Task: estimate the PET-OMat-S (machine-learned potential) result for SrNi2Zn3 (space group P6/mmm) (remark: without LO-TO splitting).
Answer: highest-frequency Γ mode without LO–TO splitting 237 cm⁻¹

Q: What does GGA-PBEsol give for InSnF5 (space group Immm) (+0.75% biaxial strain in the (001) plane) (remark: without LO-TO splitting)?
A: The highest-frequency Γ mode without LO–TO splitting is 555 cm⁻¹.

Q: What does r2SCAN meta-GGA give for RbYS2 (space group P63/mmc) (+2.25% biaxial strain parallel to (10-10), zero out-of-plane strain) (remark: without LO-TO splitting)?
A: The highest-frequency Γ mode without LO–TO splitting is 303 cm⁻¹.

Task: estimate the MACE-MPA-0 (machine-learned potential) result for Ru3Al2Sn (space group P-3m1).
Answer: atomic volume 14.7 Å^3/atom

Q: What does r2SCAN+rVV10 give for CuZnBi (space group Cmcm) (remark: doubtful: two programs disagree under rVV10)?
A: The b is 19.23 Å.

When GaAl2N3 (alloy, P63mc) is measured, the band gap is 4.87 eV (film, optical transmittance and reflectance).
Task: estimate the WC result for GaAl2N3 (space group Imm2) (at 12 gigapascals).
Answer: calculated band gap Eg 3.26 eV

Q: What does r2SCAN meta-GGA give for MoGe (space group Cmcm) (constrained to the MoSi lattice)?
A: The EPC constant λ is 0.336 and the electron mean free path at 300 K is 6.664 nm.

Task: estimate the GW (G0W0@r2SCAN) result for Mg4BiSbN6 (space group Cm).
Answer: calculated band gap Eg 2.15 eV

Task: estimate the PET-OMAD-S (machine-learned potential) result for CuAl4 (space group I4/mmm) (remark: without LO-TO splitting).
Answer: highest-frequency Γ mode without LO–TO splitting 290 cm⁻¹

Task: estimate the rVV10 result for Cd2STe (space group Pmn21) (remark: doubtful: the gap is so narrow that the bands may be crossed or inverted).
Answer: calculated direct gap Eg,dir 0.095 eV

Q: What does r2SCAN meta-GGA give for alpha-Ti (space group P63/mmc) (+1% uniaxial strain along [11-20], other dimensions held)?
A: The mean nearest-neighbour distance is 2.874 Å, the shortest Ti–neighbor distance in the first coordination shell is 2.874 Å and the maximum first-shell bond length around titanium is 2.965 Å.

Task: estimate the rVV10 result for NbReS3Se (space group P3m1).
Answer: C13 9.97 GPa, C33 78.97 GPa, C44 11.71 GPa, maximum atom-resolved spin moment 0.309 Bohr magnetons and Poisson's ratio (Hill) 0.310